According to optB88-vdW, AuSb2 (gold diantimonide) (Fm-3m, #225) has a volume of 27.3 Å³/atom. Experiment gives it a volume of 24.57 Å³/atom (diffraction).
According to PBEsol, GaAlAs2 (Cm, #8) has a volume of 22.8 Å³/atom.
At the SevenNet-0 (machine-learned potential) level, La2BiAlO6 (C2/m) shows a volume of 14.1 Å³/atom.
According to LDA, Hg2Cd2SeSTe2 (Pmm2, #25) (+1% biaxial strain in the (001) plane) has a volume of 29.7 Å³/atom.